Q: What does Boltzmann equation in PET-MAD, on a structure that the potential relaxed and DFT didn't give for In1 K2 Na3 O4 (space group Pmc2₁) (temperature: 300)?
A: The mean phonon thermal conductivity κph at 300 K from the Peierls-Boltzmann equation with a learned interatomic potential is 0.98 W/m-K, the maximum directional lattice thermal conductivity κ_lat at T = 300 K (BTE with MLIP force constants) is 1.10 W/m-K, the smallest principal value of the MLIP-based BTE lattice thermal conductivity tensor at 300 K is 0.76 W/m-K, the ratio of κL along the most conductive direction to that along the least conductive at 300 K (Boltzmann transport, ML interatomic potential) is 1.44, the directionally averaged lattice thermal conductivity κL of the isotopically pure crystal at 300 K from the phonon BTE with an ML potential is 0.98 W/m-K and the mean frequency-normalised phonon linewidth at 300 K from MLIP-based Boltzmann transport is 5.1 %.

Q: What does r²SCAN give for B1 Mo1 Rh1 (space group Pnma)?
A: The ρ_calc is 9.99 g/cm3, the energy relative to competing phases is 89 meV atom⁻¹, the crystal binding energy relative to isolated atoms is 6.09 eV per atom and the DOS at EF is 0.41 per eV per atom.

Task: estimate the PBEsol result for Li2 Mg1 Sn1 (space group Fm3̄m).
Answer: resistivity of a square wire of width 8 nm at 300 K 34.7 micro-ohm cm

Q: What does HSE06 give for In₄Te₃ (tetraindium tritelluride) (space group Pnnm)?
A: The calculated electronic band gap is 0.48 eV.
When In4Te3 (Pnnm) is measured, the band gap is 0.46 eV.

Task: estimate the anisotropic Eliashberg theory in r²SCAN result for Mo1 Tc1 Zr2 (space group Fm3̄m).
Answer: Tc (anisotropic Eliashberg, r2SCAN) 6.9 K

Task: estimate the r²SCAN+rVV10 result for Cs1 In1 O4 Si1 (space group Pna2₁).
Answer: calculated direct band gap 3.66 eV

Q: What does r²SCAN give for Al1 Sn3 Zr5 (space group P6₃/mcm)?
A: The net magnetic moment μ is 0.00 μB/atom.

Task: estimate the r²SCAN+rVV10 result for Ti2Au2Cd5 (space group I4/mmm).
Answer: atomic volume 19.0 Å3/atom

Task: estimate the r²SCAN result for Hf2 O6 Ra1 Sr1 (space group Cmcm).
Answer: static dielectric constant κ 53.1

Q: What does an optimally tuned hybrid (PBE-based) give for TlCl (space group Cmcm)?
A: The optimally tuned short-range exact-exchange fraction is 35.1 % and the spread Ω of the Wannier function used in the optimal tuning is 1.82 Å².

Q: What does r²SCAN give for LuRuSi (space group Pnma)?
A: The E_f is -0.90 eV per atom.

Task: estimate the r²SCAN result for Li1 Na2 Sn3 (space group I4₁/amd).
Answer: atomic volume 24.7 Å3/atom